Computed values

DFT-r2SCAN predicts that AlSc₃Y₂N₆ in C2/m, #12 has a bulk modulus B of 197 GPa.

HSE06@PBE predicts that ilmenite-type sodium niobate has a computed energy band gap of 6.13 eV. In the lab, NaNbO3 (Pbcm) shows a band gap of 3.78 eV (295 K, spectroscopic ellipsometry).

PET-MAD-S 1.6 (machine-learned potential) gives Zn₂HgSeTe₂ in Imm2, #44 an average volume per atom of 28.7 A^3/atom.

r2SCAN+rVV10 predicts that a 2D form of 3R-niobium disulfide in R3m, #160 (3-layer-thick film) has a computed energy band gap of 0.00 eV. As measured, bulk NbS2 (phase not stated) has a band gap of 0 eV (a metal, no gap).

DFT-PBEsol predicts that titanium nitride in P6₃/mmc, #194 has an a of 2.910 angstrom and a length of lattice vector c of 5.065 angstrom.

PBE0@PBE gives a sheet of r-BN in R3m (4 layers) (remark: doubtful) a CBM depth below vacuum of 0.56 eV. As measured, BN (cubic, F-43m) has an electron affinity of -0.3 eV.

PET-MAD-S 1.6 (machine-learned potential) gives neutral antisite Sn on the Pb sublattice (SnPb) in SnPbS₂ in R3̄m, #166 (pure-element reservoirs, 28-atom supercell) a formation enthalpy of 0.55 eV.

DFT-PBEsol predicts that the (0001) surface of GaAlO3 in R-3 (4.4 Å film) has a CBM depth below vacuum of 3.11 eV.

DFT-PBE gives the (101̄1) face of rhombohedral antimony (thickness t = 10.8 Å) a mean NN distance of 2.968 angstrom, a height difference between the highest and lowest nuclei in the film of 8.964 angstrom and a minimum nearest-neighbour distance of 2.962 angstrom.

DFT-PBEsol gives a neutral native Ga interstitial (Gaᵢ) in BiGa₂Se₄ in P4/nnc, #126 (supercell size: 28 atoms) a computed width of the largest electronic gap close to EF of 0.963 eV and a computed highest occupied to lowest unoccupied eigenvalue gap of 0.000 eV.

PBE+D3(BJ) predicts that inverse perovskite PbBa₃O in Pm3̄m, #221 has a ΔHf of -1.45 eV/atom.

PBE0+D3(BJ)-ATM gives gallium(II) sulfide in R3̄m, #166 a computed energy band gap of 3.01 eV. When GaS (3-layer polytype, R-3m) is measured, the band gap is 2.55 eV (film, room-temperature photoluminescence).

revPBE gives InTl in R3̄m, #166 an average volume per atom of 30.6 A^3/atom.

DFT-r2SCAN predicts that the (11-20) surface of ilmenite-type ZnGeO3 in R-3 (10.0 Å film) has a valence band maximum below the vacuum level of 7.62 eV.

DFT-PBEsol predicts that B substituting for C in ZrNbCN in R3m (25% B) has an a of 3.197 angstrom, a length of lattice vector c of 15.74 angstrom, an avg. dopant–NN distance (6 neighbors) of 2.268 angstrom and a relative variation of the volume per atom of 1.191 %.

DFT-PBE gives the (112̄0) face of ScNaSTe in R3m, #160 (thickness t = 6.0 Å) a CBM depth below vacuum of 3.66 eV.

PBE+D3 gives the (112̄0) face of rhombohedral lanthanum aluminate (thickness t = 5.4 Å) a computed energy band gap of 3.78 eV. Experimentally, bulk LaAlO3 (perovskite, R-3c) has a band gap of 5.6 eV.

DFT-r2SCAN gives ordered Ga₀.₅Al₀.₅Sb in Cm, #8 (remark: doubtful) a mean Fermi speed of 10.12 10⁵ m/s.

DFT-PBE gives the (010) face of NiCrTe₂ in Imm2, #44 (thickness t = 5.7 Å) a computed energy band gap of 0.00 eV.

DFT-PBEsol gives the (010) face of Zr₅HfN₆ in C2/m, #12 (thickness t = 9.6 Å) an electron work function of 2.75 eV.

DFT-PBE predicts that the (001) surface of stishovite (SiO2) in P42/mnm (5.4 Å film) has a CBM depth below vacuum of 3.75 eV. When SiO2 (amorphous) is measured, the electron affinity is 0.9 eV (300 K, approximate).

DFT-r2SCAN predicts that pyrite-type PtSb2 in Pa-3 has an electronic DOS in a window of about ±0.4 eV centered on the Fermi energy of 0.129 states/eV per atom.

DFT-PBEsol predicts that a neutral missing Zn atom (VZn) in Zn₃Ni₂Si in Fd3̄m, #227 (pure-element reservoirs, 24-atom supercell) (remark: doubtful: it includes the strain energy of another functional's geometry) has a formation enthalpy of 2.12 eV.

DFT-PBEsol gives indium antimonide an a of 6.523 angstrom, a ρ_calc of 5.661 g/cm^3, a mean NN distance of 2.825 angstrom and an average distance from Sb to its 4 nearest neighbors of 2.825 angstrom. In experiments on InSb (F-43m), a = 6.478 Å (300 K) and the density is 5.775 g/cm³ (298 K).

HSE06@PBE gives the (112̄0) face of Al₂GaInN₄ in P3m1, #156 (thickness t = 6.5 Å) a computed lowest direct band-gap energy E_dir of 2.512 eV.

PET-OMAD-S (machine-learned potential) gives Au₂CuSc₃Si₃ in Amm2, #38 an average volume per atom of 16.3 A^3/atom.

RPBE gives In₃TiO₆ in R3, #146 a magnetic moment of 0.05 μB/atom.

PET-OMAD-S (machine-learned potential) gives WNbCSi in Pmm2, #25 a bulk modulus B of 227 GPa.

PBE+D3(BJ) predicts that Hf₂N₂ClBr in R3m, #160 has an a of 3.582 angstrom and a length of lattice vector c of 28.38 angstrom.

DFT (LDA) gives the (001) surface of SnC in Fm-3m (11.9 Å film) (remark: doubtful: it includes the strain energy of another functional's geometry) a surface formation energy of 0.92 J m⁻².

DFT-PBE gives Li₃NaC₂O₆ in C2/m, #12 (remark: doubtful) a hole effective mass (harmonic mean over directions) of 2.716 m_e.

r2SCAN+rVV10 gives Bi₄Sb₂STe₈ in P1̄, #2 an a of 4.305 angstrom, a unit cell dimension b of 10.69 angstrom and a length of lattice vector c of 11.39 angstrom.